- NaMg2InSe4 (space group I-42m): r2SCAN meta-GGA volume 28.3 Å³ per atom
- LiBaBiI5Cl (space group P1): SevenNet-l3i5 (machine-learned potential) volume 42.8 Å³ per atom
- NbSn₂Se₂S₄ (space group C2/m, #12): rVV10 volume 24.1 Å³ per atom
- rocksalt indium arsenide: DFT (PBEsol) volume 22.6 Å³ per atom; vs experiment: InAs (F-43m): volume 27.79 Å³/atom (diffraction)
- Nb3CN2 (space group P-62m): DFT (PBEsol) volume 10.8 Å³ per atom
- AlIn2Se3 (space group P1): HSE06+D3 volume 28.4 Å³ per atom
- MnFe₃Ni₂ (space group C2/m, #12): DFT (PBEsol) (remark: doubtful) volume 10.6 Å³ per atom
- Sc₄AsPSb₂ (space group P4/mmm, #123): DFT (PBEsol) volume 21.8 Å³ per atom